Ti-Ni-Al compound Ti2Ni2Al [P4/mbm], (101) surface, film 9.6 angstroms in thickness by DFT-HSE06 → computed band gap 0.0 eV
ordered Ta0.5Nb0.5N (100) surface [Imm2], film 4.3 angstroms in thickness by DFT-HSE06 → computed band gap 0.0 eV
lanthanum scandium germanide La2ScGe2 [P4/mbm] by HISS+SOC → computed band gap 0.0 eV
PdNi [P3m1], (11-20) surface, 7.9 Å film by DFT-HSE06 → computed band gap 0.0 eV
cesium molybdenum telluride CsMo3Te3, (10-10)-cut slab, ~9 Å thick, outermost Cs replaced by Rb by DFT-HSE06 → computed band gap 0.0 eV
lanthanum gallium oxide La3GaO [P4/mmm] by DFT-r2SCAN → computed band gap 0.0 eV
Au-Cu-Zn compound AuCu2Zn [Pmmm], (110) surface, film 13.1 angstroms in thickness by r2SCAN+SOC → computed band gap 0.0 eV
Cd2 Mg1 S2 Se1 (100) surface [Imm2], film 10.4 angstroms in thickness by DFT-HSE06 → computed band gap 2.9 eV
potassium zirconium oxide KZrO3 [C2/m] by RS-DDH → computed band gap 5.9 eV
Ba-Au-Ag-Zn compound Ba2Au6AgZn [C2/m], (010) surface, film 6.9 angstroms in thickness by DFT-HSE06 → computed band gap 0.0 eV
Ca-In-Ga compound Ca3InGa [Cmcm], (001) surface, film 7.9 angstroms in thickness by vdW-DF-cx → computed band gap 0.0 eV
As2 Ba3 Bi1 Na3 (10-10) surface [P-62m], film 21.2 angstroms in thickness by HISS+SOC → computed band gap 0.7 eV
Se4 Te1 V1 [P-1] by DFT (LDA) → computed band gap 0.0 eV
SrNiH6 [R-3m], (11-20) surface, 11.6 Å film by HSEsol+SOC → computed band gap 2.8 eV
NbWMo2 [F-43m] by DFT-PBEsol → computed band gap 0.0 eV
ordered Cs0.5Rb0.5HBr2 [I422] by DFT-HSE06 → computed band gap 5.6 eV
Al2 As1 In1 Sb2 [Imm2] by PBEsol+SOC → computed band gap 0.5 eV
CsAgSe4 [P212121] by PBEsol+D3(BJ) → computed band gap 1.2 eV [measured: band gap = 1.63 eV (optical diffuse reflectance)]
MgZrPdAg [F-43m] by DFT-HSE06 → computed band gap 0.0 eV
cesium lutetium telluride CsLuTe2 [P6_3/mmc], (11-20) surface, film 6.6 angstroms in thickness by DFT-PBEsol → computed band gap 1.1 eV
ordered Mg1.5Zn4.5Al (010) surface [Immm], film 9.5 angstroms in thickness by HSE12s → computed band gap 0.0 eV
Hf-Mn-Fe-Co compound Hf4Mn2Fe5Co [C2/m] by HISS → computed band gap 0.0 eV
MgLaRhGe2 [I-4m2] by DFT-HSE06 → computed band gap 0.0 eV
Mg3BN3 [P4/mmm], (110) surface, 4.4 Å film by HISS → computed band gap 2.5 eV
magnesium zinc phosphide MgZn2P2, (11-20)-cut slab, slab thickness of about 8 Å, indexed in the ordered cell, Zn atoms nearest the surface replaced with Cu by DFT-HSE06 → computed band gap 0.0 eV
yttrium cobalt germanide YCoGe2 [Cmcm], (100) surface, film 10.2 angstroms in thickness by DFT-r2SCAN → computed band gap 0.0 eV
MgBeZnTe3 [P3m1], (11-20) surface, 10.6 Å film by HISS+SOC → computed band gap 2.8 eV
strontium antimonide SrSb2 [P2_1/m], (010) surface, film 10.8 angstroms in thickness by DFT-HSE06 → computed band gap 0.0 eV
CsLi2BiBr6 [R-3], (11-20) surface, 3.5 Å film by DFT-HSE06 → computed band gap 2.1 eV
scandium cobalt antimonide ScCo4Sb2 [P4_2/mnm] by PBEsol+DMFT → computed band gap 0.0 eV
antifluorite lithia (110) surface, film 8.1 angstroms in thickness by DFT-r2SCAN → computed band gap 3.9 eV [measured: bulk Li2O (Fm-3m): band gap = 8.0 eV (single crystal)]
Pd8AuSn2 [Immm] by r2SCAN+rVV10 → computed band gap 0.0 eV